Calculated properties

| Crystal | Space group | Case | Theory | Remark | Result | experimental value |
|---|---|---|---|---|---|---|
| L12 ScIn$_3$ | - | - | PBE | doubtful | avg. Fermi velocity v$_F$ 5.725 10⁵ m/s | - |
| gallium antimonide (GaSb) | - | - | AM05 | - | average volume per atom 28.7 Å3/atom | - |
| trigonal AlBN$_2$ | P3m1 | -3.6% (0001) biaxial strain, out-of-plane dimension fixed | PBE | - | mean distance to the closest neighbouring atom 1.620 Å; shortest center-to-vertex distance in the N coordination polyhedron 1.512 Å; longest N bond length in the first coordination shell 1.877 Å | - |
| RhAl3 | Pm-3m | +1% uniaxial strain along [111] | PBEsol | without LO-TO splitting | highest Γ-point phonon frequency 372 cm^-1 | - |
| SnC3O8 | C2 | - | HSE06@PBE | - | theoretical minimum direct band gap 4.839 eV | - |
| tetragonal ZrSiS | P4/nmm | +1% (001) biaxial strain | revPBE | - | average volume per atom 17.6 Å3/atom | unstrained ZrSiS (P4/nmm): volume 16.86 Å³/atom (diffraction) |
| CuAu-I ordered InGaAs$_2$ | - | - | PBEsol | doubtful | C13 50.63 GPa; C33 94.07 GPa; C44 41.72 GPa | - |
| Cr2O3 | R-3c | -2.25% uniaxial strain along [0001] | rigid-ion Morse (force field) | - | average volume per atom 9.7 Å3/atom | unstrained Cr2O3 (R-3c): volume 9.66 Å³/atom (diffraction) |
| trigonal titanium tantalum aluminum carbide (Ti$_3$Ta$_3$Al$_2$C$_4$) | P$\bar{3}$m1 | - | PBEsol | - | unit-cell edge length a 3.077 Å; c lattice constant 18.61 Å; density ρ 8.579 g cm⁻³; mean distance to the closest neighbouring atom 2.245 Å | - |
| half-Heusler TiCoAs | F-43m | - | LDA | doubtful | m$_h$* (harmonic average over directions) 1.387 m_0 | - |
| WTe2 | - | sheet, +1% biaxial strain in its plane | PBE | - | strain energy E$_s$ 2.889 meV per atom; avg. in-plane σ$_{2D}$ (tension > 0) 1.191 N/m | - |
| Nb2CSi | Pmc21 | - | PET-OMAD-S (machine-learned potential) | - | E$_{form}$ -0.26 eV atom⁻¹ | - |
| Sn2GeSiO8 | Imm2 | -1.2% biaxial strain in the (001) plane | SevenNet-l3i5+D3(BJ) (machine-learned potential) | - | average volume per atom 10.4 Å3/atom | - |
| Pb3GeSn2 | I-4m2 | at 3 GPa | PBEsol | - | theoretical E$_{gap}$ 0.00 eV | - |
| cubic Al$_4$SbAs$_3$ | P$\bar{4}$3m | - | PBEsol+D3(BJ) | - | bulk modulus K 71 GPa | - |
| trigonal GaAlNP | P3m1 | - | PET-OMat-S (machine-learned potential) | - | modulus of rigidity (Hill average) 61.07 GPa; aggregate Young's modulus Y (VRH) 154.8 GPa; C11 193.1 GPa; C12 66.23 GPa; C13 63.18 GPa; C33 231.2 GPa | - |
| hexagonal W$_3$HfSe$_6$Te$_2$ | P$\bar{6}$m2 | - | r²SCAN | - | theoretical E$_{gap}$ 0.00 eV | - |
| Cd2AsCl | P3m1 | -2.4% biaxial strain in the (0001) plane | PET-OMAD-S+D3(BJ) (machine-learned potential) | without LO-TO splitting | highest Γ-point phonon frequency 252 cm^-1 | - |
| trigonal magnesium zinc oxide (MgZn$_2$O$_3$) | P3m1 | - | PBE | - | electron effective mass 0.23 m_0 | - |
| PdTe2 | Pa-3 | at 2 GPa | PBEsol | without LO-TO splitting | highest Γ-point phonon frequency 180 cm^-1 | - |
| hexagonal Ag$_2$In intermetallic | P6$_3$/mmc | - | PBEsol | - | average volume per atom 18.8 Å3/atom | - |
| monoclinic strontium tantalum niobium carbide (SrTaNb$_2$C$_6$) | Cm | - | PET-MAD-S 1.6 (machine-learned potential) | - | average volume per atom 12.5 Å3/atom | - |
| trigonal indium gallium selenide (InGa$_3$Se$_4$) | P3m1 | - | r2SCAN+D3(BJ) | - | electron effective mass 0.14 m_0 | - |
| trigonal Zn$_4$S$_2$SeTe | P3m1 | ordering with P3m1 symmetry, 10% of pairs unlike | Stillinger-Weber (force field) | - | energy per atom referenced to the P3m1-ordered phase with 20% unlike pairs -0.009 meV per atom | - |